Al5Ga3N8 [C222], -0.75% axial strain in the [100] direction by TASK (remark: doubtful) => harmonic average of the effective mass of holes over crystal directions 0.575 m_e
Ga3Al2P4Sb [Imm2], under biaxial strain of +1.5% in the (001) plane by r²SCAN (remark: doubtful) => harmonic average of the effective mass of holes over crystal directions 0.271 m_e
LaZnPO [R-3m] by r²SCAN => harmonic average of the effective mass of holes over crystal directions 0.422 m_e
rocksaline MgWN2, under biaxial strain of +2% in the (0001) plane by PBEsol => harmonic average of the effective mass of holes over crystal directions 0.351 m_e, E(ε) − E(0) 16.32 meV/atom, avg. in-plane stress (+ = tension) 13.76 GPa
MgZn3S2TeSe [Pm] by PBEsol => harmonic average of the effective mass of holes over crystal directions 0.307 m_e
Cs2PbHgCl6 [Fm-3m], -2.4% axial strain in the [111] direction by r²SCAN => harmonic average of the effective mass of holes over crystal directions 0.483 m_e, E(ε) − E(0) 1.381 meV/atom, uniaxial stress (tension positive) -0.522 GPa
InAl2Sb3 [Imm2], +0.75% shear strain between [010] and [100] by PBEsol => harmonic average of the effective mass of holes over crystal directions 0.127 m_e, E(ε) − E(0) 0.096 meV/atom, shear stress 0.133 GPa
Cu2InAlO4 [P2/m], at 4.5 GPa by PBEsol => harmonic average of the effective mass of holes over crystal directions 1.085 m_e
NiCu2Mn2O6 [R3] by PBEsol (remark: doubtful) => harmonic average of the effective mass of holes over crystal directions 1.853 m_e
CsK5P2 [P3m1], using the RbK5P2 cell parameters by r2SCAN-L (remark: doubtful) => harmonic average of the effective mass of holes over crystal directions 2.172 m_e
B7As3Sb4 [R3] by r²SCAN => harmonic average of the effective mass of holes over crystal directions 0.214 m_e
Pb2BiNbO6 [R3] by mBJ => harmonic average of the effective mass of holes over crystal directions 0.707 m_e
MnNiS2O8 [P-3m1] by PBEsol (remark: doubtful) => harmonic average of the effective mass of holes over crystal directions 3.507 m_e
zirconium trisulfide [P2_1/m], under +6.75% shear between [001] and [010] by SCAN+rVV10 (remark: doubtful) => harmonic average of the effective mass of holes over crystal directions 1.036 m_e; vs experiment: unstrained ZrS3 (P21/m): hole mass = 0.87 m_e (along b, nano-ARPES)
Mg4SiGe3P2As6 [P1], +1.5% axial strain in the [001] direction by PBEsol => harmonic average of the effective mass of holes over crystal directions 0.196 m_e, E(ε) − E(0) 0.999 meV/atom, uniaxial stress (tension positive) 0.909 GPa
C16H6Cl2N4 [P2_1/c], pressurized to 1 GPa by r2SCAN+D3(BJ) (remark: doubtful: the cell may not be fully relaxed) => harmonic average of the effective mass of holes over crystal directions 2.478 m_e
trirutile magnesium tantalate, uniaxial ε_[110] = +3%, ε⊥ = 0 by r²SCAN => harmonic average of the effective mass of holes over crystal directions 2.141 m_e, E(ε) − E(0) 12.26 meV/atom, uniaxial stress (tension positive) 11.06 GPa
CaPO3 [R-3] by PBEsol => harmonic average of the effective mass of holes over crystal directions 1.022 m_e, polycrystalline shear modulus in the Voigt-Reuss-Hill approximation 48.68 GPa, VRH-averaged elastic modulus E 133.9 GPa, elastic tensor component C11 276.4 GPa, elastic tensor component C12 158.9 GPa
Mg2Ge2SbPAs2 [P1] by PBEsol => harmonic average of the effective mass of holes over crystal directions 0.137 m_e
C2H8N6NiS2 [P21/c], at 4 GPa by LDA (remark: doubtful) => harmonic average of the effective mass of holes over crystal directions 3.949 m_e
Pb5CdSn2Te8 [Cm] by r²SCAN => harmonic average of the effective mass of holes over crystal directions 0.331 m_e
C30H20OS [P-1] by rVV10 (remark: doubtful) => harmonic average of the effective mass of holes over crystal directions 3.051 m_e
Li3SbS3 [R-3] by LDA => harmonic average of the effective mass of holes over crystal directions 0.882 m_e
Ca2GeSe4 [Cmmm] by mBJ => harmonic average of the effective mass of holes over crystal directions 0.473 m_e, median ħω of optical transitions 5.484 eV
MgTiN2 [P3m1] by r2SCAN+rVV10 (remark: doubtful) => harmonic average of the effective mass of holes over crystal directions 0.520 m_e
CuAl3As2Se2 [P-4m2] by mBJ => harmonic average of the effective mass of holes over crystal directions 0.706 m_e
In2Hf2O7 [C2/m], using the Ga2Hf2O7 cell parameters by v2-sregTM (remark: doubtful) => harmonic average of the effective mass of holes over crystal directions 1.651 m_e
lead carbonate [Pmmn], pressurized to 2 GPa by rev-vdW-DF2 (remark: doubtful) => harmonic average of the effective mass of holes over crystal directions 2.649 m_e
Al7P6Sb [Cm], +0.75% axial strain in the [010] direction by PBEsol => harmonic average of the effective mass of holes over crystal directions 0.353 m_e, E(ε) − E(0) 0.410 meV/atom, uniaxial stress (tension positive) 0.849 GPa
Al2PAs [Pmn2_1], +1.2% axial strain in the [010] direction by PBEsol => harmonic average of the effective mass of holes over crystal directions 0.363 m_e, E(ε) − E(0) 1.074 meV/atom, uniaxial stress (tension positive) 1.362 GPa
K2Au2TiSe4 [C222] by PBEsol => harmonic average of the effective mass of holes over crystal directions 0.548 m_e, median ħω of optical transitions 3.659 eV
carbon dioxide [Pbcn], pressurized to 2 GPa by rVV10 (remark: doubtful) => harmonic average of the effective mass of holes over crystal directions 2.423 m_e